{"compound": "ZnCdC2N4", "space_group": "P-3m1", "system": "3 + 3 superlattice", "method": "rVV10", "cell volume per atom [Å3/atom]": 12.3}
{"compound": "wurtzite zinc sulphide", "space_group": "#186", "measured": "volume 19.81 Å³/atom (diffraction)", "method": "WC", "cell volume per atom [Å3/atom]": 19.7}
{"compound": "Mo2FeCoIr4", "space_group": "#47", "system": "m/n superlattice, m = 1, n = 1", "method": "optPBE-vdW", "cell volume per atom [Å3/atom]": 13.9}
{"compound": "CrMoP2", "space_group": "#187", "system": "m/n superlattice, m = 4, n = 4", "method": "PBEsol", "cell volume per atom [Å3/atom]": 13.1}
{"compound": "Mg4S2SeTe", "space_group": "#115", "method": "PET-OMat-S (machine-learned potential)", "cell volume per atom [Å3/atom]": 26.6}
{"compound": "MgSc2O", "space_group": "R-3m", "method": "r2SCAN", "cell volume per atom [Å3/atom]": 17.2}
{"compound": "Sr2Ag4ZnGe3", "space_group": "#115", "method": "PBEsol", "cell volume per atom [Å3/atom]": 21.0}
{"compound": "Co2CuSn", "space_group": "#38", "method": "PET-OMat-S (machine-learned potential)", "cell volume per atom [Å3/atom]": 13.3}
{"compound": "NbPt3", "space_group": "#139", "measured": "NbPt3 (P21/m): volume 15.35 Å³/atom (diffraction)", "method": "HSE06", "cell volume per atom [Å3/atom]": 15.5}
{"compound": "indium (In)", "space_group": "#166", "measured": "In (I4/mmm): volume 25.49 Å³/atom (diffraction)", "method": "PET-OMat-S (machine-learned potential)", "cell volume per atom [Å3/atom]": 28.1}
{"compound": "ordered YSn0.5Ge0.5", "space_group": "#38", "system": "m/n superlattice, m = 1, n = 1", "method": "PET-MAD-S 1.6 (machine-learned potential)", "cell volume per atom [Å3/atom]": 25.4}
{"compound": "Ti4Ga2GeC", "space_group": "P-6m2", "system": "2 + 2 superlattice", "method": "r2SCAN", "cell volume per atom [Å3/atom]": 15.1}
{"compound": "Sc4Ru2LiCu", "space_group": "#129", "system": "m/n superlattice, m = 2, n = 2", "method": "PET-OMat-S (machine-learned potential)", "cell volume per atom [Å3/atom]": 17.1}
{"compound": "TaMoC2", "space_group": "P-6m2", "system": "1 + 1 superlattice", "method": "r2SCAN", "cell volume per atom [Å3/atom]": 10.9}
{"compound": "MnFe", "space_group": "Cmcm", "method": "r2SCAN", "cell volume per atom [Å3/atom]": 10.2}
{"compound": "Sc3PS2", "space_group": "#71", "method": "r2SCAN", "cell volume per atom [Å3/atom]": 18.2}